Computed values

crystal & space group & system & method & remark & result & observed \\
\hline
Hg4Zn2S3Se3 & P3m1 & - & r2SCAN & - & a 4.131 Å; unit cell dimension c 20.66 Å; density ρ 6.887 g/cc; nearest-neighbor distance averaged over all atoms 2.504 Å & - \\
SnSi4Ge2C & Pm & (001) plane strained biaxially by -1% & r2SCAN & - & a 6.149 Å; unit cell dimension b 3.742 Å; unit cell dimension c 6.677 Å; density ρ 4.197 g/cc; nearest-neighbor distance averaged over all atoms 2.175 Å; shortest center-to-vertex distance in the Si coordination polyhedron 1.885 Å & - \\
MnCuZn6 & P4/mmm & -2% biaxial strain in the (001) plane & r2SCAN & - & a 3.881 Å; unit cell dimension c 7.199 Å; density ρ 7.820 g/cc; nearest-neighbor distance averaged over all atoms 2.631 Å; shortest center-to-vertex distance in the Zn coordination polyhedron 2.615 Å; largest Zn–ligand distance in the first coordination shell 2.745 Å & - \\
SnSTe & P63mc & +2% axial strain in the [1-100] direction & r2SCAN+D3(BJ) & - & a 3.947 Å; unit cell dimension c 12.32 Å; density ρ 5.643 g/cc; nearest-neighbor distance averaged over all atoms 2.725 Å; shortest center-to-vertex distance in the Te coordination polyhedron 2.888 Å; largest Te–ligand distance in the first coordination shell 2.889 Å & - \\
Cl3F & Cmc21 & pressurized to 8 GPa & HSE06+D3 & - & a 5.795 Å; unit cell dimension b 7.420 Å; unit cell dimension c 6.693 Å; density ρ 2.893 g/cc; nearest-neighbor distance averaged over all atoms 1.833 Å; shortest center-to-vertex distance in the Cl coordination polyhedron 1.700 Å & - \\
NbTi3C4 & Cmmm & - & r2SCAN & - & a 6.176 Å; unit cell dimension b 8.734 Å; unit cell dimension c 3.093 Å; density ρ 5.664 g/cc; nearest-neighbor distance averaged over all atoms 2.176 Å & - \\
InGa3As4 & Pm & - & r2SCAN & - & a 6.716 Å; unit cell dimension b 4.066 Å; unit cell dimension c 7.068 Å; density ρ 5.365 g/cc; nearest-neighbor distance averaged over all atoms 2.472 Å; β angle of the conventional unit cell 90.00 ° & - \\
Nb3Ru & Fm-3m & - & r2SCAN & - & a 6.432 Å; density ρ 9.482 g/cc; nearest-neighbor distance averaged over all atoms 2.785 Å & - \\
Zr2TaNbGe2 & Immm & - & r2SCAN & - & a 3.838 Å; unit cell dimension b 3.898 Å; unit cell dimension c 14.95 Å; density ρ 8.935 g/cc; nearest-neighbor distance averaged over all atoms 2.773 Å; average distance from Zr to its 5 nearest neighbors 2.811 Å & - \\
TiSe3 & P21/m & - & r2SCAN+D3(BJ) & - & a 5.311 Å; unit cell dimension b 3.545 Å; unit cell dimension c 9.248 Å; density ρ 5.481 g/cc; nearest-neighbor distance averaged over all atoms 2.452 Å; β angle of the conventional unit cell 97.72 ° & - \\
BaPtTe & I41md & - & PBEsol & - & a 4.602 Å; unit cell dimension c 15.93 Å; density ρ 9.058 g/cc; nearest-neighbor distance averaged over all atoms 2.930 Å; average distance from Pt to its 3 nearest neighbors 2.656 Å & - \\
NiAu2Zn & P4mm & - & r2SCAN & doubtful: two programs disagree under PBEsol & a 2.910 Å; unit cell dimension c 6.918 Å & - \\
lanthanum nickel dicarbide & Amm2 & - & r2SCAN & - & a 4.002 Å; unit cell dimension b 4.541 Å; unit cell dimension c 6.120 Å; density ρ 6.618 g/cc; nearest-neighbor distance averaged over all atoms 1.872 Å & a = 3.957, b = 4.561, c = 6.199 Å (orthorhombic CeNiC2 type, 300 K, neutron powder diffraction, on the paper's own axes) \\
YScAg4 & C2/m & (010) plane strained biaxially by +1% & r2SCAN & - & a 9.827 Å; unit cell dimension b 3.581 Å; unit cell dimension c 7.358 Å; density ρ 7.799 g/cc; nearest-neighbor distance averaged over all atoms 2.930 Å; shortest center-to-vertex distance in the Y coordination polyhedron 3.038 Å & - \\
MgZnO2 & C2/m & pressurized to 2.5 GPa & r2SCAN & - & a 9.901 Å; unit cell dimension b 2.985 Å; unit cell dimension c 5.160 Å; density ρ 5.382 g/cc; nearest-neighbor distance averaged over all atoms 2.098 Å; shortest center-to-vertex distance in the Zn coordination polyhedron 2.118 Å & - \\
Rh2Cu3 & R-3m & +1% biaxial strain in the (0001) plane & r2SCAN & - & a 2.657 Å; unit cell dimension c 31.23 Å; density ρ 10.35 g/cc; nearest-neighbor distance averaged over all atoms 2.554 Å; shortest center-to-vertex distance in the Rh coordination polyhedron 2.623 Å; largest Rh–ligand distance in the first coordination shell 2.669 Å & - \\
Ni5Al & Cmmm & - & r2SCAN & - & a 3.525 Å; unit cell dimension b 10.50 Å; unit cell dimension c 3.504 Å; density ρ 8.204 g/cc; nearest-neighbor distance averaged over all atoms 2.462 Å & - \\
NaLiAu2F8 & C2/m & (001) plane strained biaxially by +1.2% & HSE06 & - & a 9.445 Å; unit cell dimension b 6.671 Å; unit cell dimension c 7.259 Å; density ρ 5.307 g/cc; nearest-neighbor distance averaged over all atoms 1.945 Å; shortest center-to-vertex distance in the F coordination polyhedron 1.910 Å & - \\
ZnSe & P3m1 & - & r2SCAN & - & a 4.003 Å; unit cell dimension c 26.22 Å; density ρ 5.270 g/cc; nearest-neighbor distance averaged over all atoms 2.453 Å; shortest center-to-vertex distance in the Se coordination polyhedron 2.452 Å; largest Se–ligand distance in the first coordination shell 2.459 Å & ZnSe (cubic, F-43m): density = 5.26 g/cm³ \\
Mo3Rh2Co & P-6m2 & - & r2SCAN & - & a 2.731 Å; unit cell dimension c 13.09 Å; density ρ 10.85 g/cc; nearest-neighbor distance averaged over all atoms 2.674 Å; shortest center-to-vertex distance in the Rh coordination polyhedron 2.726 Å; largest Rh–ligand distance in the first coordination shell 2.731 Å & - \\
TaW2Mo & C2/m & - & r2SCAN & - & a 5.506 Å; unit cell dimension b 9.039 Å; unit cell dimension c 2.771 Å; density ρ 16.47 g/cc; nearest-neighbor distance averaged over all atoms 2.753 Å; β angle of the conventional unit cell 109.5 ° & - \\
Co4ZrTaSi4 & Cmmm & (001) plane strained biaxially by +1.6% & r2SCAN & - & a 5.250 Å; unit cell dimension b 9.773 Å; unit cell dimension c 5.125 Å; density ρ 7.833 g/cc; nearest-neighbor distance averaged over all atoms 2.345 Å; shortest center-to-vertex distance in the Ta coordination polyhedron 2.824 Å & - \\
WSi2C3 & Imm2 & - & r2SCAN & - & a 3.035 Å; unit cell dimension b 9.606 Å; unit cell dimension c 4.612 Å; density ρ 6.818 g/cc; nearest-neighbor distance averaged over all atoms 1.903 Å; shortest center-to-vertex distance in the Si coordination polyhedron 1.874 Å & - \\
MgCd2Hg2Te5 & R3m & - & r2SCAN & - & a 4.635 Å; unit cell dimension c 56.52 Å; density ρ 6.103 g/cc; nearest-neighbor distance averaged over all atoms 2.829 Å; shortest center-to-vertex distance in the Te coordination polyhedron 2.806 Å; largest Te–ligand distance in the first coordination shell 2.855 Å & - \\
CsLaS2 & R3m & - & r2SCAN & - & a 4.316 Å; unit cell dimension c 24.50 Å; density ρ 4.234 g/cc; nearest-neighbor distance averaged over all atoms 3.074 Å & - \\
KCu2NbS4 & Ama2 & - & HSE06 & - & a 7.579 Å; unit cell dimension b 18.63 Å; unit cell dimension c 5.557 Å; density ρ 3.279 g/cc; nearest-neighbor distance averaged over all atoms 2.445 Å; average distance from K to its 19 nearest neighbors 3.957 Å & a = 7.45, b = 18.46 Å (295 K, Weissenberg X-ray photographs, on the paper's own axes) \\
Cd4SSeTe2 & R3m & -1% biaxial strain in the (0001) plane & HSE06 & - & a 4.401 Å; unit cell dimension c 44.00 Å; density ρ 5.508 g/cc; nearest-neighbor distance averaged over all atoms 2.672 Å; shortest center-to-vertex distance in the Se coordination polyhedron 2.648 Å; largest Se–ligand distance in the first coordination shell 2.680 Å & - \\
Sr2HgGe & Fm-3m & - & r2SCAN & - & a 7.806 Å; density ρ 6.262 g/cc; nearest-neighbor distance averaged over all atoms 3.380 Å & - \\
CaCdAl8O14 & C2 & - & r2SCAN & - & a 12.73 Å; unit cell dimension b 8.875 Å; unit cell dimension c 5.425 Å; density ρ 3.336 g/cc; nearest-neighbor distance averaged over all atoms 1.793 Å; β angle of the conventional unit cell 105.8 ° & - \\
Ca3NiAl3Si2 & P-62m & - & r2SCAN & - & a 6.865 Å; unit cell dimension c 4.302 Å; density ρ 2.988 g/cc; nearest-neighbor distance averaged over all atoms 2.744 Å & - \\
CsTlSe & C2/m & - & r2SCAN & - & a 13.02 Å; unit cell dimension b 4.870 Å; unit cell dimension c 8.295 Å; density ρ 5.484 g/cc; nearest-neighbor distance averaged over all atoms 3.167 Å; β angle of the conventional unit cell 106.6 ° & - \\
NdHI2 & P63/mmc & - & rVV10 & - & a 4.157 Å; unit cell dimension c 15.36 Å; density ρ 5.766 g/cc; nearest-neighbor distance averaged over all atoms 2.819 Å; shortest center-to-vertex distance in the I coordination polyhedron 3.239 Å; largest I–ligand distance in the first coordination shell 3.239 Å & - \\